Calculated properties

crystal; space group; system; method; V/N [Å³/atom]; lab value
Si₅C; I4̄m2; at a pressure of 10 GPa; PET-OMAD-S (machine-learned potential); 15.1; -
AgCd₂GaTe₄; I4̄2m; -; optPBE-vdW; 34.3; -
Ta2O5; Cmmm; -; DFT-HSE06; 13.7; Ta2O5 (Pmmm): volume 12.73 Å³/atom (diffraction)
Li₂GeTe₃; Imm2; -; DFT-r2SCAN; 30.4; -
CaMgInZn₃; I4/mmm; -; rMS-RPBEl; 20.9; -
scheelite-type calcium molybdenum oxide; I4₁/a; biaxially strained by +3% in the (110) plane; DFT-PBEsol; 13.2; unstrained CaMoO4 (I41/a): volume 12.99 Å³/atom (298 K, diffraction)
Ta₂WNbC₄; Cmmm; -; optB88-vdW; 11.1; -
SrPbP; P4/nmm; at a pressure of 3 GPa; N12; 27.4; -